DFT results

At the HSE03 level, the zirconium palladium silicide ZrPdSi (Pnma) shows a computed Eg of 0.00 eV.
According to SOGGA, ordered Mg0.75Zn0.25O (P4/nmm) has an average volume per atom of 9.4 Å³/atom.
At the GGA-PBEsol level, ordered Ga0.75Al0.25P0.5As0.5 (Amm2) shows a softest optical mode frequency at q = 0 (negative if unstable) of 60.25 cm⁻¹, an isotropic average of the lattice thermal conductivity tensor at 300 K of 30.95 W m⁻¹ K⁻¹ and a mean phonon thermal conductivity κph at 300 K, excluding phonon-isotope scattering of 31.64 W m⁻¹ K⁻¹.
At the DD-PBE0 level, ordered ScAl0.5In0.5O3 (P2_1/c) shows a computed Eg of 6.58 eV.
At the HSE06 level, K2PdF3Br (Amm2) (remark: doubtful: it includes the strain energy of another functional's geometry) shows a formation energy from the elements of -2.07 eV/atom.
According to LDA, the Li-Au-Cu compound Li2AuCu3 (P4/mmm) (remark: doubtful: it includes the strain energy of another functional's geometry) has a formation energy from the elements of 0.00 eV/atom.
At the MS-B86bl level, D019 Fe3Ga (P63/mmc) shows a magnetic moment per atom of 1.74 Bohr magnetons per atom.
At the r²SCAN level, Ag3Ga (Pm-3m) (+0.8% biaxial strain in the (111) plane) (remark: without LO-TO splitting) shows an ω_max(Γ) of 158 cm⁻¹.
According to HSE06, caesium niobate (CsNbO3) (R3m) has a softest optical mode frequency at q = 0 (negative if unstable) of 147.6 cm⁻¹.
At the HSE06 level, NaAg4Br5 (I4/mmm) (-0.8% biaxial strain in the (001) plane) shows a softest optical mode frequency at q = 0 (negative if unstable) of 21.96 cm⁻¹.
According to SCAN+rVV10, ordered Sn0.25Si0.25Ge0.5 (Pmm2) (-0.8% uniaxial strain along [100]) has a strain energy of 0.590 meV atom⁻¹ and a uniaxial stress (tension positive) of -0.902 GPa.
According to r²SCAN, KLiO2 (P63/mmc) has a reciprocal of the direction-averaged inverse hole effective mass of 1.698 m_0.
At the r2SCAN+D3(BJ) level, digallium pentatelluride (Ga2Te5) (Cmc2_1) (remark: doubtful) shows a reciprocal of the direction-averaged inverse hole effective mass of 0.497 m_0.
According to HSE06, the Zr-Nb-Al compound ZrNbAl4 (F-43m) (+1% biaxial strain in the (001) plane, other dimensions held) (remark: without LO-TO splitting) has an ω_max(Γ) of 501 cm⁻¹.
According to HSE06, CaZr2SeO8 (Cmmm) (on the lattice of CaZr2TeO8) has a computed minimum vertical band gap of 3.143 eV.
At the GGA-PBEsol level, gamma-CuI (F-43m) (at 1 GPa) (remark: without LO-TO splitting) shows an ω_max(Γ) of 153 cm⁻¹. Experiment gives CuI (F-43m) at ambient pressure a highest zone-centre phonon of 133 cm⁻¹ (single crystal, 80 K, Raman).
At the vdW-DF3-opt2 level, the Zr-Pd-In compound ZrPdIn (P6_3/mmc) shows an average volume per atom of 18.8 Å³/atom.
At the r2SCAN+D3(BJ) level, In4TeSeS2 (Cm) shows an average volume per atom of 30.1 Å³/atom.
According to optB88-vdW, ordered AgNa0.5Li0.5ZnSe2 (C222) has a reciprocal of the direction-averaged inverse hole effective mass of 0.786 m_0.
According to r2SCAN+SOC, In4Al2As3Sb3 (P3m1) (on the lattice of In4Ga2As3Sb3) has a computed Eg of 0.00 eV.
According to LDA, the lithium hafnium rhodium silicide LiHfRhSi (F-43m) has a bulk modulus K of 172 GPa.
At the GGA-PBEsol level, the magnesium platinum silver boride Mg2Pt4Ag2B (I4/mmm) shows a formation energy from the elements of -0.50 eV/atom.
According to r²SCAN, the barium niobium oxide Ba2Nb2O7 (C2/m) (at 8 GPa) has a density of 5.713 g/cm3, a mean NN distance of 1.965 angstrom, a shortest O nearest-neighbour distance of 1.819 angstrom, a distance from O to its farthest first-shell neighbor of 1.993 angstrom and a change in cell volume of -25.91 %.
At the GGA-PBEsol level, Al6PAs2Sb3 (P3m1) shows a formation energy from the elements of -0.25 eV/atom.